First-principles data

rVV10 predicts that MgHfAs₂ in I4̄2d, #122 has a hole conductivity effective mass (directional harmonic mean) of 1.322 m_e.
PBE+D3 gives zinc-blende indium(III) phosphide in F4̄3m, #216 (+0.5% biaxial strain in the (001) plane) a volume per atom of 26.3 Å³ per atom. Measurements on unstrained InP (F-43m) find a volume of 25.41 Å³/atom (diffraction).
PET-OMat-S (machine-learned potential) gives Al₃PAsSb in P3m1, #156 a lowest ω_opt(Γ) (< 0 if imaginary) of 52.38 cm⁻¹.
PBE gives Pb₂ZrSnO₆ in P4/mmm, #123 (remark: doubtful: it includes the strain energy of another functional's geometry) an E_form of -1.90 eV per atom.
PBE+D3(BJ) gives Ga₄TeSe₃ in P3m1, #156 (-2% biaxial strain in the (0001) plane) (remark: without LO-TO splitting) a highest-frequency Γ mode without LO–TO splitting of 303 cm⁻¹.
rSCAN predicts that a two-dimensional structure of stannous oxide (remark: doubtful: it relaxed to a cell whose proportions differ from the given one's by over 8%) has a valence band maximum below the vacuum level of 5.73 eV.
PBE gives Co3PdGeSi3 in R3 (-3.6% uniaxial strain along [0001]) a N(E) within ~0.2 eV of EF of 0.428 states/eV per atom, a strain energy of 11.58 meV per atom and a stress along the uniaxial loading direction (positive for tension) of -8.611 GPa.
PBEsol predicts that Zn7S4Se3 in R3m (+1.5% biaxial strain in the (0001) plane) has a strain energy of 3.758 meV per atom and a half-trace of the in-plane stress tensor (compression negative) of 2.080 GPa.